rhombohedral Hg4ZnS3Se2 in No. 160 by PET-OMAD-S (machine-learned potential) → elastic constant C44 14.18 GPa, ν (Hill average) 0.368, polycrystalline longitudinal elastic wave velocity vl 3.271 km/s, vt (polycrystal) 1.495 km/s, elastic Debye temperature θD 170.8 K
orthorhombic intermetallic LaZnGaAl2 in No. 44 by DFT (PBEsol) → polycrystalline longitudinal elastic wave velocity vl 4.896 km/s, vt (polycrystal) 2.749 km/s, elastic Debye temperature θD 337.1 K
BaSrMo2O8 in I-4m2 by DFT (PBEsol) → elastic constant C44 17.91 GPa, ν (Hill average) 0.361, polycrystalline longitudinal elastic wave velocity vl 4.480 km/s, vt (polycrystal) 2.088 km/s, elastic Debye temperature θD 268.6 K
hexagonal intermetallic NbWIr6 in No. 187 by DFT (PBEsol) → elastic constant C33 714.6 GPa, elastic constant C44 188.7 GPa, ν (Hill average) 0.256, polycrystalline longitudinal elastic wave velocity vl 5.628 km/s, vt (polycrystal) 3.221 km/s, elastic Debye temperature θD 437.5 K
RuPSe in P21/c, at 9 GPa by DFT (r2SCAN) → unit cell dimension a 5.834 angstrom, b 5.865 angstrom, cell length c 5.923 angstrom, volumetric mass density 7.474 g/cc, mean nearest-neighbour distance 2.350 angstrom, smallest first-neighbour distance of selenium 2.349 angstrom [expt.: RuPSe (arsenopyrite type, P21/c) at ambient pressure: density 7.14 g/cm³ (298 K, X-ray density)]
monoclinic Cd4MgZnSe5Te in No. 8 by hybrid DFT (HSE06) → unit cell dimension a 16.02 angstrom, b 4.317 angstrom, cell length c 10.31 angstrom, volumetric mass density 5.136 g/cc, mean nearest-neighbour distance 2.591 angstrom, angle β between the conventional lattice vectors a and c 105.6 deg
τ-manganese aluminum, -0.8% isotropic strain within the (110) plane by DFT (r2SCAN) → unit cell dimension a 2.712 angstrom, cell length c 3.623 angstrom, volumetric mass density 5.105 g/cc, mean nearest-neighbour distance 2.628 angstrom, smallest first-neighbour distance of aluminum 2.628 angstrom, maximum first-shell bond length around aluminum 2.712 angstrom [expt.: unstrained MnAl (P4/mmm): a = 2.773, c = 3.608 Å (powder, synchrotron X-ray diffraction); unstrained MnAl (τ (L1_0), P4/mmm): density 5.2 g/cm³]
Cu2CdSiO4 in C2/m by PBE0 (remark: without LO-TO splitting) → highest Γ-point phonon frequency 782 1/cm
tetragonal intermetallic BeCu2 in No. 139 by AM05 → lowest optical-branch frequency at the BZ center (negative for an imaginary mode) 190.5 1/cm
HfPtSi in P-62m by TPSS (remark: doubtful: it includes the strain energy of another functional's geometry) → energy relative to the F-43m phase -126.8 meV per atom
Ta2W2Ag in I4/mmm, on the lattice of Ta2W2Ru by DFT (PBEsol) → calculated bandgap energy 0.00 eV
Ti2WNi in Fm-3m by DFT (r2SCAN) → V/N 14.5 Å³ per atom